Calculated properties

cubic BAs in F-43m by DFT-PBEsol → lattice constant a 4.778 Å, mass per unit volume 5.222 g/cc, nearest-neighbor distance averaged over all atoms 2.069 Å, min. B–1NN distance 2.069 Å, longest B bond length in the first coordination shell 2.069 Å; vs experiment: a = 4.777 Å (cubic, 298 K), density 5.22 g/cm³
SrBiS2F in P4/nmm by PBE+D3(BJ) → lattice constant a 4.022 Å, cell parameter along the c axis 13.93 Å, mass per unit volume 5.598 g/cc, nearest-neighbor distance averaged over all atoms 2.564 Å; vs experiment: a = 4.079, c = 13.814 Å (tetragonal LaOBiS2-type, powder, 300 K, synchrotron X-ray PDF refinement)
ordered OsGe0.25Si0.75 in R3, #146 by DFT-PBEsol → lattice constant a 6.736 Å, cell parameter along the c axis 8.365 Å, mass per unit volume 13.91 g/cc, nearest-neighbor distance averaged over all atoms 2.393 Å, min. Os–1NN distance 2.384 Å, longest Os bond length in the first coordination shell 2.949 Å
B3N2P in P3m1, #156 by DFT-PBEsol → lattice constant a 2.763 Å, cell parameter along the c axis 6.936 Å, mass per unit volume 3.310 g/cc, nearest-neighbor distance averaged over all atoms 1.620 Å
In3Ga2AlN6 in Cm, #8, uniaxial strain ε = +1% along [001] by DFT-PBE → lattice constant a 12.40 Å, unit cell dimension b 3.362 Å, cell parameter along the c axis 8.155 Å, mass per unit volume 6.020 g/cc, nearest-neighbor distance averaged over all atoms 2.019 Å, min. N–1NN distance 1.914 Å
ordered Sc0.5Al0.5N in P4/mmm, #123 by DFT-PBEsol → lattice constant a 3.037 Å, cell parameter along the c axis 4.315 Å, mass per unit volume 4.171 g/cc, nearest-neighbor distance averaged over all atoms 2.147 Å
Pb2ZrHfO6 in P4mm, #99, biaxially strained by +1% in the (001) plane by DFT-PBE → lattice constant a 4.197 Å, cell parameter along the c axis 8.452 Å, mass per unit volume 8.702 g/cc, nearest-neighbor distance averaged over all atoms 2.163 Å, min. O–1NN distance 1.983 Å, longest O bond length in the first coordination shell 2.211 Å
RuNiSi2 in P4/mmm by DFT-PBEsol → lattice constant a 2.913 Å, cell parameter along the c axis 5.533 Å, mass per unit volume 7.636 g/cc, nearest-neighbor distance averaged over all atoms 2.459 Å
cubic perovskite RbPbI3 by DFT-PBEsol → lattice constant a 6.230 Å, mass per unit volume 4.625 g/cc, nearest-neighbor distance averaged over all atoms 3.373 Å
TaAl in P4/mmm by DFT-PBEsol → lattice constant a 2.803 Å, cell parameter along the c axis 4.171 Å, mass per unit volume 10.53 g/cc, nearest-neighbor distance averaged over all atoms 2.803 Å, min. Ta–1NN distance 2.803 Å, longest Ta bond length in the first coordination shell 2.877 Å
BaFBr in F-43m, at 4 GPa by DFT (LDA) → lattice constant a 6.803 Å, mass per unit volume 4.983 g/cc, nearest-neighbor distance averaged over all atoms 2.946 Å, average distance from the Br site to its 4 nearest neighbors 2.946 Å; vs experiment: BaFBr (P4/nmm) at ambient pressure: density 4.96 g/cm³ (291 K)
Y2O2Te in I4/mmm, #139, biaxially strained by -1% in the (001) plane by DFT-PBEsol → lattice constant a 3.851 Å, cell parameter along the c axis 12.38 Å, mass per unit volume 6.104 g/cc, nearest-neighbor distance averaged over all atoms 2.448 Å, min. O–1NN distance 2.215 Å, longest O bond length in the first coordination shell 2.215 Å
Fe2Co3PtNi2 in Pmmm, #47 by DFT-PBEsol → lattice constant a 3.554 Å, unit cell dimension b 3.568 Å, cell parameter along the c axis 7.090 Å, mass per unit volume 11.10 g/cc, nearest-neighbor distance averaged over all atoms 2.466 Å
HfTi2NbN4 in Pmm2, #25, under an applied pressure of 4.5 GPa by DFT-PBE → lattice constant a 3.064 Å, unit cell dimension b 4.367 Å, cell parameter along the c axis 6.163 Å, mass per unit volume 8.520 g/cc, nearest-neighbor distance averaged over all atoms 2.137 Å, min. Nb–1NN distance 2.176 Å
ordered Zr0.125Ti0.875N in P2/m, #10, uniaxial strain ε = +2.4% along [001] by DFT-PBEsol → lattice constant a 5.186 Å, unit cell dimension b 2.984 Å, cell parameter along the c axis 10.22 Å, mass per unit volume 5.741 g/cc, nearest-neighbor distance averaged over all atoms 2.106 Å, min. N–1NN distance 2.073 Å
TiTa in Pmmn, #59 by DFT-PBE → lattice constant a 2.777 Å, unit cell dimension b 4.766 Å, cell parameter along the c axis 5.418 Å, mass per unit volume 10.60 g/cc, nearest-neighbor distance averaged over all atoms 2.777 Å
W4SSe7 in Pm, +0.5% biaxial strain in the (001) plane by PBE+D3(BJ) → lattice constant a 5.681 Å, unit cell dimension b 3.280 Å, cell parameter along the c axis 12.70 Å, mass per unit volume 9.260 g/cc, nearest-neighbor distance averaged over all atoms 2.506 Å, min. W–1NN distance 2.413 Å
Mg3Mn4Al2 in P-1 by DFT-PBE → lattice constant a 5.050 Å, unit cell dimension b 5.061 Å, cell parameter along the c axis 12.73 Å
Pt3PdGe2Si2 in Pm, #6, biaxially strained by -0.75% in the (010) plane by DFT-r2SCAN → lattice constant a 5.632 Å, unit cell dimension b 3.659 Å, cell parameter along the c axis 6.066 Å, mass per unit volume 11.87 g/cc, nearest-neighbor distance averaged over all atoms 2.441 Å, min. Pt–1NN distance 2.391 Å
ordered Si0.5Ge0.25Sn0.25 in Cm, #8, uniaxial strain ε = -0.5% along [100] by DFT-PBEsol → lattice constant a 17.62 Å, unit cell dimension b 4.008 Å, cell parameter along the c axis 8.258 Å, mass per unit volume 4.347 g/cc, nearest-neighbor distance averaged over all atoms 2.430 Å, min. Si–1NN distance 2.333 Å
Sc2In2AlN5 in R3m, +1.6% biaxial strain in the (0001) plane by DFT-PBEsol → lattice constant a 3.214 Å, cell parameter along the c axis 38.38 Å, mass per unit volume 6.045 g/cc, nearest-neighbor distance averaged over all atoms 2.232 Å, min. Sc–1NN distance 2.234 Å, longest Sc bond length in the first coordination shell 2.262 Å
FePdNi6 in P4/mmm, #123 by DFT-r2SCAN → lattice constant a 3.569 Å, cell parameter along the c axis 7.098 Å, mass per unit volume 9.450 g/cc, nearest-neighbor distance averaged over all atoms 2.480 Å
L12 TaIr3 by DFT-PBEsol → lattice constant a 3.883 Å, mass per unit volume 21.48 g/cc, nearest-neighbor distance averaged over all atoms 2.746 Å; vs experiment: a = 3.889 Å (diffraction), density 20.6 g/cm³ (approximate)
Ni3TeO6 in R3, #146 by DFT-r2SCAN → lattice constant a 5.096 Å, cell parameter along the c axis 13.77 Å, mass per unit volume 6.430 g/cc, nearest-neighbor distance averaged over all atoms 1.968 Å, min. Te–1NN distance 1.927 Å, longest Te bond length in the first coordination shell 1.971 Å; vs experiment: a = 5.106, c = 13.762 Å (295 K, X-ray powder diffraction)